Computed values

Q: What does the learned potential PET-MAD, at its own relaxed structure and not DFT's give for Bi<sub>2</sub>RuO<sub>6</sub> [C2/m]?
A: The volume after relaxation with a machine learning potential is 13.13 Å^3/atom, the MLFF-predicted E<sub>form</sub> after MLFF relaxation is -1.151 eV per atom and the energy relative to competing phases from a machine-learning potential at its own optimized geometries is -4 meV per atom.

Q: What does the learned potential PET-MAD, at its own relaxed structure and not DFT's give for Zr<sub>2</sub>GeN<sub>4</sub> [P2<sub>1</sub>/c]?
A: The volume after relaxation with a machine learning potential is 11.66 Å^3/atom, the MLFF-predicted E<sub>form</sub> after MLFF relaxation is -1.135 eV per atom and the energy relative to competing phases from a machine-learning potential at its own optimized geometries is 133 meV per atom.

Q: What does the learned potential PET-OMATPES, at its own relaxed structure and not DFT's give for MgMnTa2Se6 [P1]?
A: The volume after relaxation with a machine learning potential is 22.77 Å^3/atom, the MLFF-predicted E<sub>form</sub> after MLFF relaxation is -1.013 eV per atom and the energy relative to competing phases from a machine-learning potential at its own optimized geometries is 40 meV per atom.

Q: What does the learned potential PET-MAD, at its own relaxed structure and not DFT's give for PdP [Pbca]?
A: The volume after relaxation with a machine learning potential is 15.70 Å^3/atom, the MLFF-predicted E<sub>form</sub> after MLFF relaxation is -0.380 eV per atom and the energy relative to competing phases from a machine-learning potential at its own optimized geometries is 126 meV per atom.

Q: What does the learned potential PET-OMATPES, at its own relaxed structure and not DFT's give for CeCo2PN [Cmcm]?
A: The volume after relaxation with a machine learning potential is 12.61 Å^3/atom, the MLFF-predicted E<sub>form</sub> after MLFF relaxation is -0.988 eV per atom and the energy relative to competing phases from a machine-learning potential at its own optimized geometries is 49 meV per atom.

Task: estimate the the learned potential PET-MAD, at its own relaxed structure and not DFT's result for Ba<sub>2</sub>Sr<sub>2</sub>BeO<sub>5</sub> [P2<sub>1</sub>/m].
Answer: volume after relaxation with a machine learning potential 20.29 Å^3/atom, MLFF-predicted E<sub>form</sub> after MLFF relaxation -2.820 eV per atom and energy relative to competing phases from a machine-learning potential at its own optimized geometries 123 meV per atom

Experimentally, LaRh (Cmcm) has a formation enthalpy of -113 kJ/mol (298 K, high temperature calorimetry).
Q: What does the learned potential PET-MAD, at its own relaxed structure and not DFT's give for LaRh [P6<sub>3</sub>/mmc]?
A: The volume after relaxation with a machine learning potential is 24.21 Å^3/atom, the MLFF-predicted E<sub>form</sub> after MLFF relaxation is -0.793 eV per atom and the energy relative to competing phases from a machine-learning potential at its own optimized geometries is -63 meV per atom.

Task: estimate the the learned potential PET-MAD, at its own relaxed structure and not DFT's result for MgGeP<sub>2</sub> (magnesium germanium phosphide) [P-4m2].
Answer: volume after relaxation with a machine learning potential 22.13 Å^3/atom, MLFF-predicted E<sub>form</sub> after MLFF relaxation -0.346 eV per atom and energy relative to competing phases from a machine-learning potential at its own optimized geometries 55 meV per atom

Task: estimate the the learned potential PET-OMATPES, at its own relaxed structure and not DFT's result for SrMnGa<sub>2</sub>O<sub>6</sub> [Pnma].
Answer: volume after relaxation with a machine learning potential 10.97 Å^3/atom, MLFF-predicted E<sub>form</sub> after MLFF relaxation -2.275 eV per atom and energy relative to competing phases from a machine-learning potential at its own optimized geometries 65 meV per atom

Task: estimate the the learned potential PET-MAD, at its own relaxed structure and not DFT's result for Ga3Mo10N16 [P63/mmc].
Answer: volume after relaxation with a machine learning potential 10.70 Å^3/atom, MLFF-predicted E<sub>form</sub> after MLFF relaxation -0.474 eV per atom and energy relative to competing phases from a machine-learning potential at its own optimized geometries 89 meV per atom

Q: What does the learned potential PET-MAD, at its own relaxed structure and not DFT's give for Ge<sub>3</sub>Mo<sub>2</sub>N<sub>3</sub> [P-3m1]?
A: The volume after relaxation with a machine learning potential is 12.98 Å^3/atom, the MLFF-predicted E<sub>form</sub> after MLFF relaxation is -0.196 eV per atom and the energy relative to competing phases from a machine-learning potential at its own optimized geometries is 135 meV per atom.

Q: What does the learned potential PET-MAD, at its own relaxed structure and not DFT's give for W<sub>3</sub>Sb<sub>7</sub> [Im-3m]?
A: The volume after relaxation with a machine learning potential is 22.54 Å^3/atom, the MLFF-predicted E<sub>form</sub> after MLFF relaxation is 0.185 eV per atom and the energy relative to competing phases from a machine-learning potential at its own optimized geometries is 185 meV per atom.

Q: What does the learned potential PET-MAD, at its own relaxed structure and not DFT's give for Ta2MoN4 [Pmma]?
A: The volume after relaxation with a machine learning potential is 11.04 Å^3/atom, the MLFF-predicted E<sub>form</sub> after MLFF relaxation is -0.992 eV per atom and the energy relative to competing phases from a machine-learning potential at its own optimized geometries is 75 meV per atom.

Task: estimate the the learned potential PET-MAD, at its own relaxed structure and not DFT's result for Pd<sub>2</sub>C [P-31m].
Answer: volume after relaxation with a machine learning potential 13.31 Å^3/atom, MLFF-predicted E<sub>form</sub> after MLFF relaxation 0.053 eV per atom and energy relative to competing phases from a machine-learning potential at its own optimized geometries 53 meV per atom

Experiment gives Tl2CO3 (C2/m) a formation enthalpy of -700 kJ/mol, or -1.209 eV/atom (298 K).
Q: What does the learned potential PET-MAD, at its own relaxed structure and not DFT's give for Tl<sub>2</sub>CO<sub>3</sub> (thallium carbonate) [C2/m]?
A: The volume after relaxation with a machine learning potential is 17.67 Å^3/atom, the MLFF-predicted E<sub>form</sub> after MLFF relaxation is -1.232 eV per atom and the energy relative to competing phases from a machine-learning potential at its own optimized geometries is -167 meV per atom.

Task: estimate the the learned potential PET-MAD, at its own relaxed structure and not DFT's result for ScIn<sub>2</sub>N<sub>3</sub> [P2<sub>1</sub>].
Answer: volume after relaxation with a machine learning potential 14.31 Å^3/atom, MLFF-predicted E<sub>form</sub> after MLFF relaxation -0.635 eV per atom and energy relative to competing phases from a machine-learning potential at its own optimized geometries 165 meV per atom

Q: What does the learned potential PET-MAD, at its own relaxed structure and not DFT's give for Ti<sub>5</sub>As<sub>3</sub> [P4/nmm]?
A: The volume after relaxation with a machine learning potential is 16.39 Å^3/atom, the MLFF-predicted E<sub>form</sub> after MLFF relaxation is -0.946 eV per atom and the energy relative to competing phases from a machine-learning potential at its own optimized geometries is 92 meV per atom.

Task: estimate the the learned potential PET-OMATPES, at its own relaxed structure and not DFT's result for Ni<sub>2</sub>Se<sub>3</sub> [Pmmn].
Answer: volume after relaxation with a machine learning potential 22.01 Å^3/atom, MLFF-predicted E<sub>form</sub> after MLFF relaxation -0.207 eV per atom and energy relative to competing phases from a machine-learning potential at its own optimized geometries 145 meV per atom

Q: What does the learned potential PET-MAD, at its own relaxed structure and not DFT's give for Th<sub>2</sub>BeSi<sub>2</sub> [P4/mbm]?
A: The volume after relaxation with a machine learning potential is 21.15 Å^3/atom, the MLFF-predicted E<sub>form</sub> after MLFF relaxation is -0.402 eV per atom and the energy relative to competing phases from a machine-learning potential at its own optimized geometries is 297 meV per atom.

Task: estimate the the learned potential PET-MAD, at its own relaxed structure and not DFT's result for Hf6Ge [P21/m].
Answer: volume after relaxation with a machine learning potential 21.24 Å^3/atom, MLFF-predicted E<sub>form</sub> after MLFF relaxation -0.234 eV per atom and energy relative to competing phases from a machine-learning potential at its own optimized geometries 72 meV per atom

Q: What does the learned potential PET-OMATPES, at its own relaxed structure and not DFT's give for SrZnNiO<sub>3</sub> [Pmmn]?
A: The volume after relaxation with a machine learning potential is 12.05 Å^3/atom, the MLFF-predicted E<sub>form</sub> after MLFF relaxation is -1.864 eV per atom and the energy relative to competing phases from a machine-learning potential at its own optimized geometries is 56 meV per atom.

Q: What does the learned potential PET-MAD, at its own relaxed structure and not DFT's give for Ca<sub>2</sub>RuIn [P-42m]?
A: The volume after relaxation with a machine learning potential is 27.47 Å^3/atom, the MLFF-predicted E<sub>form</sub> after MLFF relaxation is -0.074 eV per atom and the energy relative to competing phases from a machine-learning potential at its own optimized geometries is 284 meV per atom.

Q: What does the learned potential PET-OMATPES, at its own relaxed structure and not DFT's give for MgNiN [P42/mmc]?
A: The volume after relaxation with a machine learning potential is 11.92 Å^3/atom, the MLFF-predicted E<sub>form</sub> after MLFF relaxation is -0.365 eV per atom and the energy relative to competing phases from a machine-learning potential at its own optimized geometries is 147 meV per atom.

Task: estimate the the learned potential PET-MAD, at its own relaxed structure and not DFT's result for Y<sub>4</sub>ScSi<sub>3</sub> [I4/mcm].
Answer: volume after relaxation with a machine learning potential 23.70 Å^3/atom, MLFF-predicted E<sub>form</sub> after MLFF relaxation -0.770 eV per atom and energy relative to competing phases from a machine-learning potential at its own optimized geometries 35 meV per atom

Q: What does the learned potential PET-MAD, at its own relaxed structure and not DFT's give for Sr<sub>2</sub>TiSiO<sub>6</sub> [P-1]?
A: The volume after relaxation with a machine learning potential is 14.82 Å^3/atom, the MLFF-predicted E<sub>form</sub> after MLFF relaxation is -3.276 eV per atom and the energy relative to competing phases from a machine-learning potential at its own optimized geometries is 103 meV per atom.

Task: estimate the the learned potential PET-MAD, at its own relaxed structure and not DFT's result for Al<sub>9</sub>O<sub>8</sub> [C2/m].
Answer: volume after relaxation with a machine learning potential 14.03 Å^3/atom, MLFF-predicted E<sub>form</sub> after MLFF relaxation -2.417 eV per atom and energy relative to competing phases from a machine-learning potential at its own optimized geometries 175 meV per atom

Q: What does the learned potential PET-MAD, at its own relaxed structure and not DFT's give for In<sub>2</sub>WO<sub>3</sub> [P-1]?
A: The volume after relaxation with a machine learning potential is 16.12 Å^3/atom, the MLFF-predicted E<sub>form</sub> after MLFF relaxation is -1.542 eV per atom and the energy relative to competing phases from a machine-learning potential at its own optimized geometries is 33 meV per atom.

Q: What does the learned potential PET-MAD, at its own relaxed structure and not DFT's give for ScTi<sub>6</sub>N<sub>8</sub> [Pmmm]?
A: The volume after relaxation with a machine learning potential is 10.25 Å^3/atom, the MLFF-predicted E<sub>form</sub> after MLFF relaxation is -1.846 eV per atom and the energy relative to competing phases from a machine-learning potential at its own optimized geometries is 45 meV per atom.

Task: estimate the the learned potential PET-OMATPES, at its own relaxed structure and not DFT's result for MoNiIrSi<sub>2</sub> [Pnma].
Answer: volume after relaxation with a machine learning potential 13.28 Å^3/atom, MLFF-predicted E<sub>form</sub> after MLFF relaxation -0.403 eV per atom and energy relative to competing phases from a machine-learning potential at its own optimized geometries 180 meV per atom

Q: What does the learned potential PET-OMATPES, at its own relaxed structure and not DFT's give for Mn2ZnGe [I4/mmm]?
A: The volume after relaxation with a machine learning potential is 13.68 Å^3/atom, the MLFF-predicted E<sub>form</sub> after MLFF relaxation is -0.179 eV per atom and the energy relative to competing phases from a machine-learning potential at its own optimized geometries is 66 meV per atom.

When Hf3N4 (I-43d) is measured, the volume is 10.75 Å³/atom (diffraction).
Task: estimate the the learned potential PET-MAD, at its own relaxed structure and not DFT's result for Hf<sub>3</sub>N<sub>4</sub> (hafnium(IV) nitride) [Pnma].
Answer: volume after relaxation with a machine learning potential 13.63 Å^3/atom, MLFF-predicted E<sub>form</sub> after MLFF relaxation -1.682 eV per atom and energy relative to competing phases from a machine-learning potential at its own optimized geometries 216 meV per atom

Task: estimate the the learned potential PET-MAD, at its own relaxed structure and not DFT's result for IrZn<sub>4</sub> [C2/m].
Answer: volume after relaxation with a machine learning potential 13.68 Å^3/atom, MLFF-predicted E<sub>form</sub> after MLFF relaxation -0.214 eV per atom and energy relative to competing phases from a machine-learning potential at its own optimized geometries 65 meV per atom